## YbHgSn (space group P6<sub>3</sub>mc, no. 186), -1% (0001) biaxial strain
HSE06 hybrid DFT results
volume: 26 Å³ per atom

## TaRh (space group P4/mmm, no. 123)
GGA-PBEsol results
volume: 15 Å³ per atom

## MgCu<sub>2</sub>SiS<sub>3</sub>Se (space group Cm, no. 8)
r2SCAN+SOC results
volume: 19 Å³ per atom

## InAl<sub>3</sub>P<sub>2</sub>Sb<sub>2</sub> (space group R3m, no. 160), +1.5% (0001) biaxial strain
r2SCAN+D4+SOC results
volume: 26 Å³ per atom

## Rb<sub>2</sub>CaCl<sub>2</sub>Br<sub>2</sub> (space group I4/mmm, no. 139)
GGA-PBEsol results
volume: 34 Å³ per atom

## Sc<sub>2</sub>ZnAg (space group Fm-3m, no. 225)
PET-OMat-S (machine-learned potential) results
volume: 20 Å³ per atom

## D03 triiron silicide
HISS results
remark: doubtful
volume: 12 Å³ per atom
expt.: volume = 11.34 Å³/atom (diffraction)

## TaMoInC (space group P-6m2, no. 187)
PET-MAD-S 1.6 (machine-learned potential) results
volume: 15 Å³ per atom

## ScBi<sub>2</sub>SbS<sub>6</sub> (space group P1, no. 1), uniaxial strain ∥ [001]: +1.2%
PET-OMAD-S (machine-learned potential) results
volume: 25 Å³ per atom

## 4H-silicon carbide, at 5 gigapascals
DFT-LDA results
volume: 10 Å³ per atom
expt.: SiC (24-layer polytype, R3m) at ambient pressure: volume = 10.37 Å³/atom (diffraction)

## Hf<sub>2</sub>TiSe<sub>6</sub> (space group C2/m, no. 12)
HSE06+D3(BJ) results
volume: 23 Å³ per atom

## Ba<sub>4</sub>MgSe<sub>5</sub> (space group R-3m, no. 166)
GGA-PBEsol results
volume: 32 Å³ per atom

## C38-type manganese aluminum germanide, -2% (110) biaxial strain
MACE-MPA-0 (machine-learned potential) results
volume: 14 Å³ per atom
expt.: unstrained MnAlGe (P4/nmm): volume = 15.15 Å³/atom (diffraction)

## CaAg<sub>3</sub>Ga<sub>2</sub> (space group Cmmm, no. 65)
vdW-DF2 results
volume: 23 Å³ per atom

## Au3Zn2Al (space group Cmmm), at 10 GPa
r2SCAN+SOC results
volume: 15 Å³ per atom

## AgAuAl<sub>2</sub>O<sub>4</sub> (space group P-6m2, no. 187), m/n superlattice, m = 1, n = 1
SCAN+rVV10 results
volume: 11 Å³ per atom

## vacancy-ordered double perovskite Rb2WCl6 (space group Fm-3m)
TM results
volume: 26 Å³ per atom
expt.: volume = 27.42 Å³/atom (293 K, diffraction)

## ZrCdGa<sub>2</sub> (space group P4/mmm, no. 123), at 1.5 gigapascals
PET-MAD-S 1.6 (machine-learned potential) results
volume: 18 Å³ per atom

## NaCl-type scandium monosulfide
PET-MAD-S 1.6 (machine-learned potential) results
volume: 18 Å³ per atom
expt.: volume = 17.23 Å³/atom (diffraction)

## Pb<sub>3</sub>SnO<sub>6</sub> (space group R-3, no. 148)
DFT-LDA results
volume: 14 Å³ per atom

## Ta<sub>2</sub>Cu (space group I4/mcm, no. 140)
r2SCAN meta-GGA results
volume: 16 Å³ per atom

## YBO<sub>2</sub>Se (space group Cmc2<sub>1</sub>, no. 36)
r2SCAN+D3(BJ) results
volume: 19 Å³ per atom

## PtPd<sub>2</sub>Al (space group I4/mcm, no. 140)
GGA-PBEsol results
volume: 14 Å³ per atom

## SrAuCuGe<sub>2</sub> (space group I-4m2, no. 119), +2.25% (001) biaxial strain
GGA-PBEsol results
volume: 20 Å³ per atom